First-principles data

We ran PBEsol on hexagonal SiSn [P6₃mc] (at 4 GPa) (remark: doubtful) and found that its isotropic average of the lattice thermal conductivity tensor at 300 K is 42.95 W/m·K, its phonon thermal conductivity κph in the plane normal to c at 300 K is 45.34 W/m·K, its κph ∥ c at 300 K is 38.15 W/m·K and its κl,avg (300 K, no isotope scattering) is 49.31 W/m·K.
We ran PET-OMat-S (machine-learned potential) on rhombohedral LaBiO₃ [R3̄] and found that its isotropic average of the lattice thermal conductivity tensor at 300 K is 1.970 W/m·K, its phonon thermal conductivity κph in the plane normal to c at 300 K is 2.068 W/m·K, its κph ∥ c at 300 K is 1.772 W/m·K and its κl,avg (300 K, no isotope scattering) is 1.970 W/m·K.
Experiment gives HfSiO4 (I41/amd) a thermal conductivity of 11 W/(m K) (polycrystal, 295 K) and a thermal conductivity of 13.3 W/(m K) (polycrystal, 97.6% dense, 303 K, laser flash and hot disk). When tetragonal HfSiO₄ [P4/nbm] is calculated with PET-MAD-S 1.6+D3(BJ) (machine-learned potential), the isotropic average of the lattice thermal conductivity tensor at 300 K is 15.97 W/m·K, the phonon thermal conductivity κph in the plane normal to c at 300 K is 13.98 W/m·K, the κph ∥ c at 300 K is 19.95 W/m·K and the κl,avg (300 K, no isotope scattering) is 16.11 W/m·K.
As measured, SrO (Fm-3m) has a thermal conductivity of 10 W/(m K) (ceramic, 298 K). As measured, SrO (rocksalt, Fm-3m) has a thermal conductivity of 0.12 W/(cm K) (298 K). When hexagonal SrO [P6₃/mmc] is calculated with r²SCAN, the isotropic average of the lattice thermal conductivity tensor at 300 K is 8.905 W/m·K, the phonon thermal conductivity κph in the plane normal to c at 300 K is 8.501 W/m·K, the κph ∥ c at 300 K is 9.713 W/m·K and the κl,avg (300 K, no isotope scattering) is 8.933 W/m·K.
When rhombohedral Ba₂NCl [R3̄m] is calculated with PET-OMat-S+D3(BJ) (machine-learned potential), the isotropic average of the lattice thermal conductivity tensor at 300 K is 1.594 W/m·K, the phonon thermal conductivity κph in the plane normal to c at 300 K is 1.803 W/m·K, the κph ∥ c at 300 K is 1.176 W/m·K and the κl,avg (300 K, no isotope scattering) is 1.598 W/m·K.
We ran r²SCAN on beta-SrBr₂ and found that its isotropic average of the lattice thermal conductivity tensor at 300 K is 1.530 W/m·K and its κl,avg (300 K, no isotope scattering) is 1.533 W/m·K.
As measured, LiCoO2 (R-3m) has a thermal conductivity of 4 W/(m K) (polycrystal, 280 K, steady-state). We ran PET-MAD-S 1.6+D3(BJ) (machine-learned potential) on layered LiCoO₂ [R3̄m] and found that its isotropic average of the lattice thermal conductivity tensor at 300 K is 27.45 W/m·K, its phonon thermal conductivity κph in the plane normal to c at 300 K is 37.38 W/m·K, its κph ∥ c at 300 K is 7.595 W/m·K and its κl,avg (300 K, no isotope scattering) is 27.99 W/m·K.
When monoclinic MgCN₂ [C2/m] is calculated with r²SCAN (remark: doubtful: two programs disagree under PBEsol), the isotropic average of the lattice thermal conductivity tensor at 300 K is 29.39 W/m·K and the κl,avg (300 K, no isotope scattering) is 30.44 W/m·K.
We ran PET-OMat-S+D3(BJ) (machine-learned potential) on cubic In₃AlN₄ [P4̄3m] and found that its isotropic average of the lattice thermal conductivity tensor at 300 K is 72.63 W/m·K and its κl,avg (300 K, no isotope scattering) is 73.64 W/m·K.
We ran PET-OMat-S+D3(BJ) (machine-learned potential) on orthorhombic Al₂PSb [Pmc2₁] (+1% biaxial strain in the (001) plane) and found that its isotropic average of the lattice thermal conductivity tensor at 300 K is 24.63 W/m·K and its κl,avg (300 K, no isotope scattering) is 24.96 W/m·K.
In experiments on BAs (cubic, F-43m) at ambient pressure, the thermal conductivity is 1300 W/(m K). In experiments on BAs (zincblende, F-43m), the thermal conductivity is 1000 W/(m K) (single crystal, grown by chemical vapor transport). In experiments on BAs (zincblende, F-43m) at ambient pressure, the thermal conductivity is 1300 W/(m K) (single crystal, 298 K). We ran PET-OMAD-S+D3(BJ) (machine-learned potential) on w-BAs (at 4 GPa) and found that its isotropic average of the lattice thermal conductivity tensor at 300 K is 600.2 W/m·K, its phonon thermal conductivity κph in the plane normal to c at 300 K is 611.6 W/m·K, its κph ∥ c at 300 K is 577.5 W/m·K and its κl,avg (300 K, no isotope scattering) is 644.0 W/m·K.
We ran rev-vdW-DF2 on ZrSnS4 [P-3m1] (2 + 2 superlattice) and found that its isotropic average of the lattice thermal conductivity tensor at 300 K is 8.503 W/m·K, its phonon thermal conductivity κph in the plane normal to c at 300 K is 12.16 W/m·K, its κph ∥ c at 300 K is 1.189 W/m·K and its κl,avg (300 K, no isotope scattering) is 8.686 W/m·K.
We ran PET-OMAD-S+D3(BJ) (machine-learned potential) on orthorhombic SrSc₂O₄ [Cmcm] and found that its isotropic average of the lattice thermal conductivity tensor at 300 K is 9.600 W/m·K and its κl,avg (300 K, no isotope scattering) is 9.628 W/m·K.
We ran r²SCAN on rhombohedral Li₅NCl₂ [R3̄m] and found that its isotropic average of the lattice thermal conductivity tensor at 300 K is 2.381 W/m·K, its phonon thermal conductivity κph in the plane normal to c at 300 K is 2.739 W/m·K, its κph ∥ c at 300 K is 1.666 W/m·K and its κl,avg (300 K, no isotope scattering) is 2.407 W/m·K.
We ran PET-MAD-S 1.6 (machine-learned potential) on trigonal Cd₈S₇O [P3m1] and found that its isotropic average of the lattice thermal conductivity tensor at 300 K is 4.469 W/m·K, its phonon thermal conductivity κph in the plane normal to c at 300 K is 4.214 W/m·K, its κph ∥ c at 300 K is 4.979 W/m·K and its κl,avg (300 K, no isotope scattering) is 4.582 W/m·K.
We ran PET-OMAD-S (machine-learned potential) on tetragonal SrBe₂PAs [I4mm] (remark: doubtful) and found that its isotropic average of the lattice thermal conductivity tensor at 300 K is 3.667 W/m·K, its phonon thermal conductivity κph in the plane normal to c at 300 K is 4.583 W/m·K, its κph ∥ c at 300 K is 1.835 W/m·K and its κl,avg (300 K, no isotope scattering) is 3.671 W/m·K.
When B3As2Sb [I-4m2] (+2.25% shear strain between [001] and [110]) is calculated with PET-OMAD-S (machine-learned potential), the isotropic average of the lattice thermal conductivity tensor at 300 K is 205.8 W/m·K, the phonon thermal conductivity κph in the plane normal to c at 300 K is 246.7 W/m·K and the κl,avg (300 K, no isotope scattering) is 230.6 W/m·K.
As measured, GaSb (F-43m) has a thermal conductivity of 0.32 W/(cm K), or 32 W/(m K) (zincblende, single crystal, 300 K). When zinc-blende GaSb is calculated with r²SCAN, the isotropic average of the lattice thermal conductivity tensor at 300 K is 37.36 W/m·K and the κl,avg (300 K, no isotope scattering) is 38.34 W/m·K.
When cubic CdO [F4̄3m] is calculated with r²SCAN, the isotropic average of the lattice thermal conductivity tensor at 300 K is 16.53 W/m·K and the κl,avg (300 K, no isotope scattering) is 17.17 W/m·K.
When TeO3 [R-3c] is calculated with PET-MAD-S 1.6+D3(BJ) (machine-learned potential), the isotropic average of the lattice thermal conductivity tensor at 300 K is 64.15 W/m·K, the phonon thermal conductivity κph in the plane normal to c at 300 K is 55.09 W/m·K, the κph ∥ c at 300 K is 82.25 W/m·K and the κl,avg (300 K, no isotope scattering) is 66.92 W/m·K.
We ran PET-OMAD-S (machine-learned potential) on monoclinic HfS₂ [C2/m] and found that its isotropic average of the lattice thermal conductivity tensor at 300 K is 3.725 W/m·K and its κl,avg (300 K, no isotope scattering) is 3.738 W/m·K.
Measurements on Cu2ZnGeSe4 (phase not stated) find a thermal conductivity of 3.21 W/(m K) (300 K). We ran PET-MAD-S 1.6 (machine-learned potential) on stannite-type Cu₂ZnGeSe₄ and found that its isotropic average of the lattice thermal conductivity tensor at 300 K is 6.160 W/m·K, its phonon thermal conductivity κph in the plane normal to c at 300 K is 6.249 W/m·K, its κph ∥ c at 300 K is 5.983 W/m·K and its κl,avg (300 K, no isotope scattering) is 6.244 W/m·K.
We ran PET-MAD-S 1.6+D3(BJ) (machine-learned potential) on Ga3Al4P7 [I-4m2] and found that its isotropic average of the lattice thermal conductivity tensor at 300 K is 39.74 W/m·K, its phonon thermal conductivity κph in the plane normal to c at 300 K is 48.50 W/m·K and its κl,avg (300 K, no isotope scattering) is 40.67 W/m·K.
When CdSe (P63mc) is measured, the thermal conductivity is 9 W/(m K) (295 K), the thermal conductivity is 6.2 W/(m K) (hexagonal, point group 6mm, single crystal, in the basal plane, 293 K) and the thermal conductivity is 6.9 W/(m K) (hexagonal, single crystal, along c). When wurtzite CdSe [P6₃mc] is calculated with PET-OMAD-S (machine-learned potential), the isotropic average of the lattice thermal conductivity tensor at 300 K is 7.801 W/m·K, the phonon thermal conductivity κph in the plane normal to c at 300 K is 7.232 W/m·K, the κph ∥ c at 300 K is 8.940 W/m·K and the κl,avg (300 K, no isotope scattering) is 8.015 W/m·K.
When rhombohedral Sc₅Al₂N₇ [R3̄m] (+1% biaxial strain in the (0001) plane) is calculated with PET-OMAD-S (machine-learned potential), the isotropic average of the lattice thermal conductivity tensor at 300 K is 14.40 W/m·K, the phonon thermal conductivity κph in the plane normal to c at 300 K is 14.47 W/m·K, the κph ∥ c at 300 K is 14.27 W/m·K and the κl,avg (300 K, no isotope scattering) is 14.41 W/m·K.
As measured, ZnS (F-43m) has a thermal conductivity of 27 W/(m K) (m-ZnS grade). As measured, ZnS (wurtzite, P63mc) has a thermal conductivity of 27 W/(m K) (in the basal plane). As measured, ZnS (zincblende, F-43m) has a thermal conductivity of 0.26 W/(cm K) (300 K). When wurtzite ZnS [P6₃mc] is calculated with PET-MAD-S 1.6 (machine-learned potential), the isotropic average of the lattice thermal conductivity tensor at 300 K is 40.26 W/m·K, the phonon thermal conductivity κph in the plane normal to c at 300 K is 40.67 W/m·K, the κph ∥ c at 300 K is 39.43 W/m·K and the κl,avg (300 K, no isotope scattering) is 45.23 W/m·K.
When tetragonal MgZnTe₂ [P4̄m2] is calculated with r²SCAN, the isotropic average of the lattice thermal conductivity tensor at 300 K is 12.60 W/m·K, the phonon thermal conductivity κph in the plane normal to c at 300 K is 13.12 W/m·K, the κph ∥ c at 300 K is 11.57 W/m·K and the κl,avg (300 K, no isotope scattering) is 13.12 W/m·K.
Experiment gives LuNiSb (F-43m) a thermal conductivity of 5.9 W/(m K) (polycrystal, 300 K, less the electrons' part, laser flash). We ran PET-OMat-S (machine-learned potential) on half-Heusler LuNiSb and found that its isotropic average of the lattice thermal conductivity tensor at 300 K is 10.75 W/m·K and its κl,avg (300 K, no isotope scattering) is 10.94 W/m·K.
We ran PET-OMAD-S (machine-learned potential) on delafossite InCuO₂ [R3̄m] and found that its isotropic average of the lattice thermal conductivity tensor at 300 K is 17.71 W/m·K, its phonon thermal conductivity κph in the plane normal to c at 300 K is 13.91 W/m·K, its κph ∥ c at 300 K is 25.32 W/m·K and its κl,avg (300 K, no isotope scattering) is 18.08 W/m·K.
Measurements on ZnSe (F-43m) find a thermal conductivity of 19 W/(m K) (300 K). We ran PET-MAD-S 1.6 (machine-learned potential) on sphalerite ZnSe and found that its isotropic average of the lattice thermal conductivity tensor at 300 K is 21.65 W/m·K and its κl,avg (300 K, no isotope scattering) is 23.09 W/m·K.
When tetragonal KMgSb [P4/nmm] is calculated with PET-OMAD-S (machine-learned potential), the isotropic average of the lattice thermal conductivity tensor at 300 K is 2.763 W/m·K, the phonon thermal conductivity κph in the plane normal to c at 300 K is 3.541 W/m·K, the κph ∥ c at 300 K is 1.206 W/m·K and the κl,avg (300 K, no isotope scattering) is 2.814 W/m·K.
We ran r²SCAN on MgZn2O3 [P3m1] and found that its isotropic average of the lattice thermal conductivity tensor at 300 K is 39.03 W/m·K, its phonon thermal conductivity κph in the plane normal to c at 300 K is 42.36 W/m·K, its κph ∥ c at 300 K is 32.37 W/m·K and its κl,avg (300 K, no isotope scattering) is 42.25 W/m·K.